Simulation summary

- La1 Pb3 Pt1 (I4mm, no. 107): HSE06 calculated VBM–CBM gap 0.00 eV
- Mo3 S2 Se6 Ti1 (P3m1, no. 156), -4.5% biaxial strain in the (0001) plane: GFN1-xTB (tight binding) (remark: doubtful: it relaxed to a cell whose proportions differ from the given one's by over 8%) calculated VBM–CBM gap 0.34 eV
- Sc1 Sn1 (Cmcm, no. 63): WC calculated VBM–CBM gap 0.00 eV
- CdZnO2 (P3m1): HSE06 calculated VBM–CBM gap 0.95 eV
- pyroxene-type BiGaO<sub>3</sub>: r2SCAN+D4 calculated VBM–CBM gap 2.41 eV
- N3 Ti1 W2 (Cm, no. 8): HSE06 calculated VBM–CBM gap 0.00 eV
- Mg1 Pd1 Rh1 Y1 (F-43m, no. 216): LDA calculated VBM–CBM gap 0.00 eV
- chalcopyrite copper thiogallate (I-42d, no. 122): HSE06 calculated VBM–CBM gap 2.18 eV; vs observed: band gap 2.4 eV
- ordered Zn<sub>0.75</sub>Cd<sub>0.25</sub>O (Pm-3m, no. 221): HSEsol calculated VBM–CBM gap 0.94 eV; vs observed: Zn0.75Cd0.25O (alloy, P63mc): band gap 2.46 eV (film, near-band-edge luminescence)
- HfPtZn4 (P6/mmm): HSE06 calculated VBM–CBM gap 0.00 eV
- N1 Ni3 Sn1 (Pm-3m, no. 221), -3% biaxial strain in the (111) plane: HSE06 calculated VBM–CBM gap 0.00 eV
- Li3 Na3 Po2 Te1 (Imm2, no. 44): HSE06 calculated VBM–CBM gap 2.52 eV
- Mn1 Pt4 Ta2 V1 (Cmmm, no. 65): HISS calculated VBM–CBM gap 0.00 eV
- C3 Mg2 N6 Zn1 (C2/m, no. 12): HSE06 calculated VBM–CBM gap 4.37 eV
- ZnAsS (Pmn21): HSE06 calculated VBM–CBM gap 0.00 eV
- ordered Cd<sub>0.75</sub>Hg<sub>0.25</sub>S<sub>0.25</sub>Te<sub>0.75</sub> (P3m1, no. 156), -1.5% uniaxial strain along [11-20]: SOGGA11-X calculated VBM–CBM gap 2.05 eV
- Ge1 Pd4 (P2/m, no. 10): LDA calculated VBM–CBM gap 0.00 eV
- In5P2AsNSb (Cm): HISS calculated VBM–CBM gap 0.00 eV
- As5 Ca5 P3 (Cm, no. 8): HSE06 calculated VBM–CBM gap 1.64 eV
- Cd2 O6 Sb1 Y1 (R3, no. 146), on the lattice of YCd2AsO6: r2SCAN calculated VBM–CBM gap 2.98 eV
- ordered ZrTa<sub>0.5</sub>Nb<sub>0.5</sub>Ge (P-4m2, no. 115): HISS+SOC calculated VBM–CBM gap 0.00 eV
- C2 In1 K1 O6 (R-3, no. 148): HSE12s calculated VBM–CBM gap 5.82 eV
- Ag1 Cu4 Li5 (Cmmm, no. 65): HSE12 calculated VBM–CBM gap 0.00 eV
- Fe1 Rh4 (I4/m, no. 87): HISS (remark: not the ground state) calculated VBM–CBM gap 0.00 eV